DFT results

Crystal & Space group & System & measured & Method & Mean atomic volume [Å³ per atom] \\
\hline
ordered Sn$_{0.5}$Ge$_{2.5}$Pb$_2$ & R3m & - & - & PET-MAD-S 1.6 (machine-learned potential) & 31.6 \\
LiInMn2Sn2 & Imma & - & - & BEEF-vdW & 21.3 \\
RuCu2Al & F-43m & - & - & PET-OMat-S (machine-learned potential) & 12.9 \\
Li6S2Se & I4/mmm & +1.5% biaxial strain in the (001) plane & - & PET-OMAD-S+D3(BJ) (machine-learned potential) & 15.2 \\
Ag$_3$CuNi & Cm & under 8 GPa & - & r²SCAN & 13.9 \\
ordered Ni$_2$Ge$_{0.5}$Si$_{0.5}$ & P4/mmm & - & - & AM05 & 12.5 \\
CuZr$_2$As$_4$ & P$\bar{4}$m2 & -0.75% biaxial strain parallel to (001) & - & GGA-PBEsol & 17.9 \\
MgSrF2 & R-3m & - & - & r2SCAN+rVV10 & 18.8 \\
ZnCd$_2$Mg$_2$Se$_5$ & Imm2 & - & - & HSE & 26.7 \\
Be$_5$MgS$_2$Te$_4$ & P3m1 & +3% axial strain in the [0001] direction & - & HSE & 21.5 \\
SnCdSe & P3m1 & - & - & AM05 & 24.8 \\
AlInO$_6$W & #163 & - & - & GGA-PBEsol & 11.0 \\
Zr2SiAsTe2 & P-4m2 & +2.25% biaxial strain in the (001) plane & - & r2SCAN+rVV10 & 23.7 \\
BaPtZn2Ge & I4mm & - & - & MS0 & 21.0 \\
L12 Rh$_3$Nb & - & - & volume 14.34 Å³/atom (diffraction) & LDA & 14.0 \\
CdZn3O4 & P-4m2 & - & - & MS1 & 13.1 \\
Ruddlesden–Popper Ti$_3$Sr$_4$O$_{10}$ & - & +1.6% biaxial strain parallel to (110) & - & GGA-PBEsol & 12.7 \\
Pd$_2$Ta & Cmcm & - & Pd2Ta (Immm): volume 15.36 Å³/atom (diffraction) & SOGGA & 15.4 \\
LiPbNO & R3m & - & - & LDA & 14.0 \\
In5Ga3Sb8 & I-4m2 & - & - & GGA-PBEsol & 32.3 \\
Zn$_3$CdS$_3$Te & Cm & -1.5% axial strain in the [100] direction & - & WC & 22.9 \\
WNa$_3$O$_3$F$_3$ & R3 & - & - & LDA & 12.6 \\
GaZrSe & P4/nmm & - & - & r2SCAN+rVV10 & 19.2 \\
TaO & P4/nmm & +2.4% axial strain in the [001] direction & unstrained TaO (Fm-3m): volume 10.50 Å³/atom (diffraction) & optPBE-vdW & 11.9 \\
ZnO2 & Pa-3 & +3% biaxial strain in the (001) plane & - & GGA-PBEsol & 9.9 \\
AlSi & P2$_1$/m & - & - & PET-OMat-S (machine-learned potential) & 16.7 \\
Sr5CaAg4Zn2 & C2/m & - & - & GGA-PBEsol & 27.5 \\
Al$_3$PdRh$_2$ & P4/mmm & - & - & optB88-vdW & 14.1 \\
ordered Cs$_{1.5}$Rb$_{0.5}$S & P$\bar{4}$m2 & under 0.5 GPa & - & HSE & 42.6 \\
RhCs$_2$F$_5$ & P4/mmm & - & - & GGA-PBEsol & 21.4 \\
Cu3Au-type PbPt$_3$ & - & - & volume 16.71 Å³/atom (diffraction) & LDA & 16.5 \\
ordered Ga$_{0.2}$In$_{0.8}$As & Imm2 & - & - & GGA-PBEsol & 27.0 \\